First-principles data

Compound & Symmetry & Case & Method & Remark & Result & experiment \\
\hline
V$_{3}$Ru$_{3}$Ga$_{2}$ intermetallic & R3m, no. 160 & - & r²SCAN+rVV10 & doubtful: it includes the strain energy of another functional's geometry & formation energy from the elements -0.44 eV atom⁻¹ & - \\
RbPS$_{3}$ & Immm, no. 71 & S$_{\mathrm{P}}^{×}$ defect, vs. pure elements, 40 atoms/cell & HSE & - & defect formation enthalpy ΔH$_{f}$ 3.05 eV & - \\
Sc2GeN & R-3m & neutral Ge vacancy, 28-atom cell, from the pure elements & PET-OMat-S (machine-learned potential) & - & defect formation enthalpy ΔH$_{f}$ 1.60 eV & - \\
YZnNiGe$_{2}$ (yttrium zinc nickel germanide) & I-4m2, no. 119 & (100) surface, 4.0 Å thick film & GGA-PBEsol & doubtful & electronic density of states near the Fermi level (within about 0.2 eV) 0.379 states/eV per atom & - \\
HfV8Mo3 & P3m1 & neutral V vacancy (site 1 of 4), 36-atom cell & r²SCAN & - & electronic density of states near the Fermi level (within about 0.4 eV) 0.867 states/eV per atom & - \\
GaAlPSb & Pm, no. 6 & Sb$_{\mathrm{P}}^{×}$ defect (site 3 of 3), calculated in a cell of 24 atoms & r²SCAN & - & average outward movement of the atoms coordinating the defect site 0.178 Å; maximum host-atom displacement 0.247 Å & - \\
NiPt intermetallic & C2/m, no. 12 & - & HISS & - & electronic density of states near the Fermi level (within about 0.4 eV) 0.273 states/eV per atom; near-E$_{F}$ spin polarization -15.80 %; largest single-site spin moment (m$_{max}$) 1.329 μ_B & Ni0.5Pt0.5 (alloy, Fm-3m): ordered moment = 0.28 μB (for Ni, magnetic diffuse neutron scattering) \\
Ti$_{3}$RhPt$_{2}$ intermetallic & - & (110) slab, approximately 8 Å in thickness, {110}-oriented in the parent tetragonal frame, gold in place of the outermost platinum & optPBE-vdW & - & work function 4.51 eV & - \\
WMoAl2 & P4mm & neutral Mo vacancy, 32-atom cell, from the pure elements & MS0 & doubtful: it includes the strain energy of another functional's geometry & defect formation enthalpy ΔH$_{f}$ 3.37 eV & - \\
Mn$_{2}$Ge (manganese germanide) & Fmmm, no. 69 & - & GGA-PBEsol & - & cell volume per atom 12.7 Å³/atom & - \\
CaCuZnAl intermetallic & R3m, no. 160 & - & AM05 & - & electronic density of states near the Fermi level (within about 0.4 eV) 0.422 states/eV per atom & - \\
Y$_{3}$Cu$_{2}$Ga$_{7}$ intermetallic & R-3m, no. 166 & B$_{\mathrm{i}}^{×}$ defect, calculated in a cell of 48 atoms & r²SCAN+SOC & - & electronic density of states near the Fermi level (within about 0.4 eV) 0.304 states/eV per atom & - \\